Simulation summary

Compound  Space group  Case  Functional  Calculated VBM–CBM gap [eV]  measured
Ge1 Pb2 Pd2  Pnnm  -  r2SCAN+rVV10  0.0  -
ZnBe2O3  Cmc21  -  GW (G0W0@r2SCAN)  6.7  -
YCuOSe  P4/nmm  -  HSE06  2.5  optical gap 2.58 eV (polycrystal, bulk sample)
Hf3N4  C2/m  -  r2SCAN  1.3  Hf3N4 (cubic Th3P4 type, I-43d): band gap 1.8 eV (nearly direct; spectroscopy combined with theory, soft X-ray spectroscopy)
Cu1 Na1 Nb2 S4  R-3m  -  r2SCAN  0.5  -
As2 Cs3 O6 Y1  P-3m1  -  r2SCAN  3.5  -
As2 Na2 Ra1 Sr1  P4/nmm  -  HSE06  1.0  -
Ca4 H2 O5  P-3m1  -  HSE06  5.8  -
Ca1 Lu1 Pd2  P4/mmm  -  r2SCAN  0.0  -
α-GeSe  -  -  HSE06  1.4  band gap 1.2 eV (optical)
F6 Sc1 Tl1  R-3  -  optB86b-vdW  3.8  -
Cl4 N3 Na5  C2/m  start: r²SCAN  GW (G0W0@r2SCAN)  7.4  -
Ba2VN3  Cmce  -  r2SCAN  1.8  -
Ba2BeBi2  Ibam  -  HSE06  0.8  -
arsenopyrite-type FeSbS  -  -  r2SCAN+rVV10  0.9  -
B2 K1 O6 Sb1  R-3  -  HSE06  5.5  -
Ti3Nb2Sn3  P63/mcm  -  r2SCAN  0.0  -
FeOCl-type ZrNCl  -  -  HSE06+D3  2.9  ZrNCl (R-3m): band gap 2.5 eV
Cu1 Sc1 Se2  C2/m  -  HSE06  1.5  -
Hf2 N2 S1  P-3m1  -  HSE06  1.8  -
Co3 Gd2 P4  P-4m2  -  r2SCAN  0.0  -
Ba1 I6 Th1  P-31c  -  r2SCAN+rVV10  3.6  -
Rb1 S2 Y1  R-3m  -  HSE06  3.3  Rb1 S2 Y1 (R-3m): optical gap 4.04 eV (at room temperature, from photoluminescence excitation spectra, on an Eu-doped single crystal)
Cs2KBiCl6  P21/c  -  G0W0 with spin-orbit coupling  5.5  Cs2KBiCl6 (Fm-3m): optical gap 3.35 eV (powder, diffuse reflectance)
CuAlTe2  I-42d  -  HSE06  2.2  band gap 2.06 eV
Br2 C1 Sc2  R-3m  -  HSE06  1.4  -
KCl3  P-3c1  -  r2SCAN+rVV10  2.6  -
K2HfF6  P-3m1  -  r2SCAN  8.1  -
Ca1 Pd6 Y1  P4/mmm  -  r2SCAN  0.0  -
Na2BaSiTe4  I-42m  -  HSE06  1.3  -
Zn3Be2Te5  Imm2  -  HSE06  2.7  Zn3Be2Te5 (alloy, F-43m): smallest direct gap 2.97 eV (film, doped, 295 K, optical absorption edge)
Al1 Mn1 Si1  Fdd2  -  r2SCAN  0.5  -